Calculated properties

| compound | symmetry | system | experiment | theory | remark | result |
|---|---|---|---|---|---|---|
| NbPt4Se8Te2 | P3m1 | +1.6% biaxial strain in the (0001) plane | - | rVV10 | - | DOS within ~0.4 eV of E<sub>F</sub> 0.411 states/eV per atom; strain energy E<sub>s</sub> 4.897 meV atom⁻¹; direction-averaged in-plane stress σ<sub>ip</sub> (positive for tension) 2.035 GPa |
| Sc<sub>2</sub>FeAl<sub>4</sub>Ge<sub>2</sub> | I4/mmm, No. 139 | - | - | DFT-PBEsol | - | elastic stiffness c33 200.5 GPa; elastic stiffness c44 49.61 GPa; Poisson's ratio ν<sub>H</sub> in the Hill approximation 0.260; speed of sound (longitudinal, polycrystalline) 6.372 km/s; transverse sound velocity v<sub>t</sub> of the polycrystalline aggregate 3.631 km/s; Debye temperature from elastic constants 470.2 K |
| Ag<sub>2</sub>SnSe<sub>3</sub> | Cmc2<sub>1</sub>, No. 36 | -1.5% (001) biaxial strain | unstrained Ag2SnSe3 (phase not stated): band gap 0.81 eV (293 K, photoelectric measurements) | PBE0 | - | calculated VBM–CBM gap 1.34 eV |
| Hf3Cu4SiGe | P-6 | - | - | vdW-DF-C09 | doubtful: it includes the strain energy of another functional's geometry | formation energy from the elements -0.49 eV per atom |
| C<sub>3</sub>H<sub>5</sub>AuClN | P2<sub>1</sub>/m, No. 11 | under an applied pressure of 4 GPa | - | rVV10 | doubtful: the cell isn't fully relaxed | directional harmonic mean hole mass ⟨1/m<sub>h</sub>*⟩⁻¹ 2.414 m₀ |
| Ca2Co2SiN | Immm | -0.5% biaxial strain in the (010) plane | - | MACE-MPA-0 (machine-learned potential) | - | strain energy E<sub>s</sub> 0.351 meV atom⁻¹; direction-averaged in-plane stress σ<sub>ip</sub> (positive for tension) -0.709 GPa |
| cinnabar (mercury(II) sulfide) | - | - | band gap 2.0 eV | DFT (LDA) | - | calculated min. direct gap 1.549 eV |
| Ti<sub>4</sub>CoNi<sub>3</sub>Si<sub>4</sub> | Pm, No. 6 | under uniaxial strain of -4.5% in the [010] direction, other dimensions fixed | - | DFT-PBEsol | - | DOS within ~0.4 eV of E<sub>F</sub> 0.593 states/eV per atom; strain energy E<sub>s</sub> 24.19 meV atom⁻¹; σ<sub>uniaxial</sub> (tensile > 0) -13.39 GPa |
| C5H5NTe3 | P-1 | - | - | rVV10 | - | lowest Γ-point phonon frequency excluding acoustic modes (imaginary reported as negative) 22.25 1/cm |
| NiCo<sub>2</sub> | Fd-3m, No. 227 | fixed RhCo<sub>2</sub> cell | - | DFT-PBEsol | - | calculated VBM–CBM gap 0.00 eV |
| hexagonal GdPdAl | - | - | - | DFT-PBEsol | - | elastic stiffness c13 93.56 GPa; elastic stiffness c33 131.6 GPa; elastic stiffness c44 52.32 GPa; maximum local spin moment 6.999 Bohr magnetons; Poisson's ratio ν<sub>H</sub> in the Hill approximation 0.349; speed of sound (longitudinal, polycrystalline) 4.191 km/s |
| NbIr<sub>2</sub>Co | Ama2, No. 40 | - | - | SevenNet-0 (machine-learned potential) | - | volume 14.3 Å³/atom |
| C<sub>12</sub>H<sub>14</sub>N<sub>2</sub>O<sub>2</sub>Te<sub>4</sub> | P2<sub>1</sub>/c, No. 14 | - | - | SCAN | - | calculated VBM–CBM gap 0.75 eV |
| BaAl2TiO6 | P21/c | at 2.5 GPa | - | DFT-PBEsol | - | calculated VBM–CBM gap 3.00 eV |
| Mg5Zn | Amm2 | +1% biaxial strain in the (100) plane | - | DFT-r2SCAN | - | DOS within ~0.2 eV of E<sub>F</sub> 0.319 states/eV per atom; strain energy E<sub>s</sub> 1.349 meV atom⁻¹; direction-averaged in-plane stress σ<sub>ip</sub> (positive for tension) 0.989 GPa |
| Cr2PtCu | P4/mmm | - | - | DFT-PBEsol | - | DOS within ~0.4 eV of E<sub>F</sub> 0.997 states/eV per atom; maximum local spin moment 2.025 Bohr magnetons |
| Mo<sub>4</sub>S<sub>3</sub>SeTe<sub>4</sub> | P3m1, No. 156 | - | - | rev-vdW-DF2 | - | formation energy from the elements -0.54 eV per atom |
| Cr<sub>3</sub>Ir<sub>4</sub> | I4/mmm, No. 139 | - | - | DFT-r2SCAN | - | ρ 16.67 g/cm³; average nearest-neighbour interatomic distance 2.559 angstrom; a 2.671 angstrom; lattice constant c 25.83 angstrom; ⟨d⟩ from the Ir site to its 12 NNs 2.683 angstrom |
| carbon dioxide | Pbcn, No. 60 | - | - | DFT (LDA) | - | calculated VBM–CBM gap 6.31 eV |
| La<sub>2</sub>Pt<sub>4</sub>InSi<sub>3</sub> | P-4m2, No. 115 | - | - | PET-MAD-S 1.6 (machine-learned potential) | - | lowest Γ-point phonon frequency excluding acoustic modes (imaginary reported as negative) 48.70 1/cm |
| Zr<sub>4</sub>NbC<sub>4</sub> | I4/m, No. 87 | - | - | WC | - | DOS within ~0.2 eV of E<sub>F</sub> 0.474 states/eV per atom |
| Zr<sub>6</sub>InSi | P-6m2, No. 187 | - | - | DFT-r2SCAN | - | ρ 6.759 g/cm³; average nearest-neighbour interatomic distance 3.045 angstrom; a 6.203 angstrom; lattice constant c 5.090 angstrom; ⟨d⟩ from the In site to its 12 NNs 3.101 angstrom |
| Y<sub>2</sub>TeS | P6<sub>3</sub>/mmc, No. 194 | - | - | DFT-PBEsol | - | lowest Γ-point phonon frequency excluding acoustic modes (imaginary reported as negative) 78.13 1/cm |
| HfVNi<sub>4</sub> | Pmmn, No. 59 | fixed VMoNi<sub>4</sub> cell | - | PBEsol+DMFT | - | calculated VBM–CBM gap 0.00 eV |